MgZnIn4O8 (space group F-43m, no. 216); SevenNet-0 (machine-learned potential); volume 13.3 Å^3/atom
Sc2O3 (space group R3m), +0.5% uniaxial strain along [1-100]; rigid-ion Morse (force field); volume 12.7 Å^3/atom [measured: unstrained Sc2O3 (Ia-3): volume 11.96 Å³/atom (diffraction)]
InGa2PAs2 (space group P3m1, no. 156); GFN1-xTB (tight binding); volume 24.0 Å^3/atom
B1 CsF; DFT (LDA); volume 24.5 Å^3/atom [measured: volume 27.11 Å³/atom (diffraction)]
rocksalt InN (space group Fm-3m, no. 225); DFT (PBEsol); volume 12.5 Å^3/atom [measured: InN (P63mc): volume 15.39 Å³/atom (diffraction)]
cubic Laves phase ScNi2, -1% biaxial strain parallel to (001); PET-OMAD-S (machine-learned potential); volume 13.0 Å^3/atom [measured: unstrained ScNi2 (Fd-3m): volume 13.72 Å³/atom (diffraction)]
TiFe2Co2Ni7 (space group P-4m2, no. 115); vdW-DF-cx; volume 10.9 Å^3/atom
Al3NPAs (space group Imm2, no. 44); PET-OMAD-S (machine-learned potential); volume 17.1 Å^3/atom
CoNiO2 (space group R-3m, no. 166), +1.2% biaxial strain parallel to (11-20); rigid-ion Morse (force field); volume 9.5 Å^3/atom
Sr2ScNbO6 (space group I4/m), -1.5% uniaxial strain along [100]; WC; volume 12.9 Å^3/atom
GeTiO4 (space group F-43m, no. 216), -4.5% biaxial strain parallel to (001); DFT (r2SCAN); volume 22.4 Å^3/atom
SnGe (space group P63mc, no. 186), uniaxial strain ε = -2.4% along [0001]; DFT (LDA); volume 26.8 Å^3/atom
HfCrCSi (space group R3m); PET-OMat-S (machine-learned potential); volume 13.3 Å^3/atom
LaYPt4Si4 (space group Cmmm, no. 65), uniaxial strain ε = -0.5% along [100]; DFT (r2SCAN); volume 18.2 Å^3/atom
Pt8GeSi7 (space group Pm, no. 6), +2.4% biaxial strain parallel to (001); SevenNet-0 (machine-learned potential); volume 15.8 Å^3/atom
Zn2VAsO7 (space group C2/m, no. 12); DFT (PBEsol); volume 12.0 Å^3/atom
Mg6As2BiSb (space group Ama2); SevenNet-l3i5 (machine-learned potential); volume 27.5 Å^3/atom
Si5C3 (space group Pm, no. 6); rev-vdW-DF2; volume 12.8 Å^3/atom
face-centered cubic Rh; DFT (PBEsol); volume 13.5 Å^3/atom [measured: volume 13.75 Å³/atom (diffraction)]
Ca (space group I4/mmm, no. 139); DFT (LDA); volume 37.7 Å^3/atom [measured: Ca (Fm-3m): volume 43.34 Å³/atom (diffraction)]
CuScO2 (space group R3m), at 1.5 GPa; PET-MAD-S 1.6 (machine-learned potential); volume 12.4 Å^3/atom [measured: CuScO2 (P63/mmc) at ambient pressure: volume 12.79 Å³/atom (300 K, diffraction)]
In3PAsSb (space group Imm2); MACE-MPA-0 (machine-learned potential); volume 30.6 Å^3/atom
Mn3Co3Pt2 (space group P4mm, no. 99), -1% biaxial strain parallel to (001); DFT (r2SCAN) (remark: not the ground state); volume 13.4 Å^3/atom
Mn2PCl (space group P3m1, no. 156), FM state; DFT (PBEsol); volume 16.1 Å^3/atom
cubic BaTiO3 (space group Pm-3m); vdW-DF-cx; volume 12.7 Å^3/atom [measured: volume 13.61 Å³/atom (diffraction)]
Sb4Se2STe3 (space group Cm, no. 8); PET-MAD-S 1.6 (machine-learned potential); volume 31.1 Å^3/atom
SrCaTi2O6 (space group I-42m, no. 121), -4.5% biaxial strain parallel to (001); DFT (PBE); volume 11.2 Å^3/atom
GaGe (space group P63mc, no. 186); PET-MAD-S 1.6 (machine-learned potential); volume 22.6 Å^3/atom
MgZnO2 (space group Pmn21); revPBE+D3(BJ); volume 12.0 Å^3/atom
Sc2NBr3 (space group Ibam, no. 72), under 3 GPa; DFT (r2SCAN); volume 20.4 Å^3/atom
Cd4HgS5 (space group R3m, no. 160); Stillinger-Weber (force field); volume 24.9 Å^3/atom
PbAl2ZrO6 (space group R32, no. 155); MACE-MPA-0 (machine-learned potential); volume 10.9 Å^3/atom